Task: estimate the r2SCAN meta-GGA result for Y2AlInO6 [P21/c].
Answer: CBM effective mass 0.46 m_e

Task: estimate the HSE06 hybrid DFT result for ordered NaInS$_{1.5}$Se$_{0.5}$ [C2, monoclinic] (on the lattice of Ag2In2S3Se).
Answer: calculated minimum direct band gap 3.169 eV
In experiments on unstrained NaInS1.5Se0.5 (alloy, R-3m), the band gap is 2.89 eV (optical reflectance).